First-principles data

* Ga2AsP in Cm, +2% uniaxial strain along [001]: rSCAN calculated band gap 1.4 eV [observed: unstrained Ga2AsP (alloy, F-43m): band gap = 2.0 eV (300 K)]
* ferroelectric LiNbO3 in R3c: mBJ calculated band gap 4.2 eV [observed: optical gap = 3.94 eV (ferroelectric, congruent, UV-VIS absorption)]
* C4 Ge1 Sn3 in Pmm2, #25: rev-vdW-DF2 calculated band gap 0.0 eV
* KLaSn2O6 in Fm-3m: PBE calculated band gap 1.5 eV